DFT results

We ran DFT-PBE on the (10-10) TiSiC2 surface in P6_3mc (11.2 Å film) and found that its ionization energy is 4.8 eV.
When the (10-11) ilmenite-type lithium niobate surface (13.0 Å film) is calculated with rev-vdW-DF2, the ionization energy is 7.7 eV.
When the (110) gallium phosphide surface (9.6 Å film) is calculated with RPBE, the ionization energy is 5.3 eV. When it is measured, the ionisation energy is 5.95 eV ((110) face).
We ran HSE06@PBE on a two-dimensional structure of brucite MgH2O2 in P-3m1 (3 layers) and found that its ionization energy is 5.9 eV.
We ran rSCAN on the (11-20) WAlN2 surface in P3m1 (5.9 Å film) and found that its ionization energy is 3.9 eV.
We ran WC on the (11-20) KCaCO3F surface in P-6m2 (12.9 Å film) and found that its ionization energy is 5.5 eV.
We ran DFT-r2SCAN on the (111) copper(I) oxide surface in Pn-3m (7.2 Å film) and found that its ionization energy is 4.9 eV. Measurements on it find an ionisation energy of 5.54 eV (cuprite, simple cubic, (111) face, 300 K, photoemission with 6 eV laser light).
When the (100) ordered Al0.5Ga0.5As surface in P-4m2 (18.3 Å film) is calculated with DFT (LDA), the ionization energy is 5.2 eV.
When a two-dimensional structure of SnPtS2Se2 in C2/m (1 layer) is calculated with DFT (LDA), the ionization energy is 5.6 eV.
When the (110) titanium disulfide surface in I-42d (9.6 Å film) is calculated with DFT-PBE (remark: doubtful: the cells may differ in a second way, such as a distortion that only some of them made, so their differences needn't come from the stated change), the ionization energy is 6.6 eV.
When a substitutional Sb dopant (Sb_P) in a sheet of phosphorus (under +0.8% of biaxial strain in its plane, 3.12% Sb) is calculated with DFT-HSE06 (remark: doubtful), the ionization energy is 5.4 eV.
When the (11-20) surface of wurtzite SiGe in P63mc (7.9 Å film, hydrogen-capped) is calculated with DFT (LDA), the ionization energy is 4.8 eV.
When a two-dimensional structure of ordered Al0.25Ga0.75Te is calculated with DFT-PBEsol, the ionization energy is 5.0 eV.
We ran DFT-PBE on the (11-20) surface of wurtzite InN in P63mc (7.2 Å film) and found that its ionization energy is 5.4 eV.
We ran LAK on the (010) ordered Hf0.5Zr0.5O2 surface in P2_1/m (7.1 Å film) and found that its ionization energy is 6.2 eV.
When the (11-20) surface of MgCdSSe in P3m1 (4.2 Å film) is calculated with DFT-r2SCAN, the ionization energy is 6.6 eV.